With r²SCAN-L, we obtain for In2Te (P-3m1) a cell volume per atom of 32.1 Å3/atom. With DFT-PBEsol, we obtain for Au5Pb (R32) a cell volume per atom of 18.5 Å3/atom. Calculations on Ga3BP4 (P-4m2) (+2.25% (001) biaxial strain) with DFT-PBEsol yield an E_strain of 9.189 meV atom⁻¹ and an avg. in-plane stress (+ = tension) of 3.579 GPa. With N12, we obtain for K2ZnSiTe4 (I-42m) a B_0 of 18 GPa. Calculations on ZrPtS2Te2 (P3m1) with rev-vdW-DF2 yield an elastic stiffness c44 of 8.04 GPa and a Hill-averaged Poisson ratio of 0.280. Calculations on Sr3P2 (C2/m) with optPBE-vdW yield a cell volume per atom of 32.8 Å3/atom. Calculations on Sc6Al2O (Fm-3m) with MACE-MPA-0 (machine-learned potential) yield a Voigt–Reuss–Hill shear modulus of 44.87 GPa, an aggregate Young's modulus Y (VRH) of 111.3 GPa, an elastic stiffness c11 of 110.8 GPa, an elastic stiffness c12 of 51.77 GPa, an elastic stiffness c44 of 59.39 GPa and a Hill-averaged Poisson ratio of 0.240. In experiments on unstrained In2O3 (cubic, Ia-3), the band gap is 2.8 eV. Calculations on Rh2O3(II)-type indium oxide (ε_[010] = +0.75%, uniaxial) with sX-LDA yield a calculated E_g (direct) of 2.248 eV. Calculations on rock salt strontium oxide (Fm-3m) (+2.25% strain along [001], no Poisson relaxation) with mBEEF yield an E_strain of 3.559 meV atom⁻¹ and a stress along the uniaxial loading direction (positive for tension) of 3.230 GPa. Calculations on TaGeSi (C2/c) with DFT-PBEsol yield a cell volume per atom of 15.1 Å3/atom. With DFT (LDA), we obtain for ZrTa3Al2C2 (P3m1) a mean density of states in a window of roughly ±0.2 eV centred on E_F of 0.349 states/eV per atom. Calculations on Rh7Pt (Fm-3m) with PET-OMAD-S (machine-learned potential) yield a lowest ω_opt(Γ) (< 0 if imaginary) of 128.3 cm-1. With CHGNet 0.3.0 (machine-learned potential), we obtain for iron monoboride (FeB) (Cmcm) a lowest ω_opt(Γ) (< 0 if imaginary) of 142.4 cm-1. With DFT (r2SCAN), we obtain for SrMoF6 (C2/m) (remark: doubtful: it relaxed to a cell whose proportions differ from the given one's by over 8%) a ΔH_f of -3.28 eV/atom. When Cs2SiP2 (Ibam) is measured, the volume is 32.66 Å³/atom (diffraction). With DFT (r2SCAN), we obtain for Cs2SiP2 (Ibam) a cell volume per atom of 33.4 Å3/atom. Experiment gives CdSe (hexagonal, P63mc) at ambient pressure a band gap of 1.8 eV. With DFT (LDA), we obtain for CdSe (P21/m) (at 1.5 GPa) (remark: doubtful: the gap is so narrow that the bands may be crossed or inverted) a calculated electronic band gap of 0.09 eV. Calculations on InGaZnO4 (R3m) (-3% biaxial strain in the (0001) plane) with DFT (r2SCAN) yield a cell volume per atom of 11.3 Å3/atom. With WC, we obtain for ReFeB2 (Amm2) a net magnetization of 0.39 μB per atom. Calculations on VIrCo (P63/mmc) with hybrid DFT (HSE06) (remark: without LO-TO splitting) yield a highest Γ-point phonon frequency of 292 cm-1. Calculations on Cs2NaZnF6 (Fm-3m) (at 16 GPa) with vdW-DF-C09 (remark: without LO-TO splitting) yield a highest Γ-point phonon frequency of 515 cm-1. Calculations on Cu2CdGeTe4 (I-42m) (ε_[001] = -0.8%, uniaxial) with DFT (r2SCAN) (remark: without LO-TO splitting) yield a highest Γ-point phonon frequency of 223 cm-1. With DFT (r2SCAN), we obtain for RbNaLi2Se2 (P4mm) a ΔH_f of -1.35 eV/atom. With revTPSS, we obtain for YAuAgAl (F-43m) a ΔH_f of -0.53 eV/atom. Calculations on beta-strontium cyanamide (R-3m) with MN12-SX yield a calculated E_g (direct) of 4.399 eV. Calculations on Ti4ZnInO2 (P-6m2) (-1.2% (10-10) biaxial strain) with PET-OMAD-S (machine-learned potential) (remark: without LO-TO splitting) yield a highest Γ-point phonon frequency of 539 cm-1. Calculations on LaPbSbO6 (P312) (pressure: 10 GPa) with evGW0@PBEsol yield a calculated electronic band gap of 4.12 eV. With r²SCAN+rVV10, we obtain for Ca2MnI6 (P-31m) (remark: doubtful) an electron effective mass of 1.64 m₀. Calculations on L10 AuCu (P4/mmm) (ε_[001] = -2.4%, uniaxial) with DFT (LDA) (remark: doubtful) yield a mean Fermi velocity ⟨v_F⟩ of 9.560 10⁵ m/s. Calculations on Ti2Sn (P63/mmc) (-1.5% (0001) biaxial strain) with HSE12 yield a lowest ω_opt(Γ) (< 0 if imaginary) of 99.33 cm-1. With hybrid DFT (HSE06), we obtain for GaBNP (Pmc21) (ε_[100] = -2.4%, uniaxial) a calculated electronic band gap of 1.25 eV. Calculations on NbWMoC3 (Amm2) with PET-MAD-S 1.6 (machine-learned potential) yield a Voigt–Reuss–Hill shear modulus of 167.4 GPa, an aggregate Young's modulus Y (VRH) of 418.9 GPa, a Hill-averaged Poisson ratio of 0.251, a v_L (polycrystal) of 6.954 km/s, an isotropic aggregate V_S of 4.011 km/s and a θ_D from elastic constants of 598.5 K. Calculations on La4Mg3Ga (R-3m) (ε_[1-100] = -1.5%, uniaxial) with DFT (r2SCAN) yield a mean density of states in a window of roughly ±0.2 eV centred on E_F of 1.037 states/eV per atom, an E_strain of 1.170 meV atom⁻¹ and a stress along the uniaxial loading direction (positive for tension) of -0.865 GPa.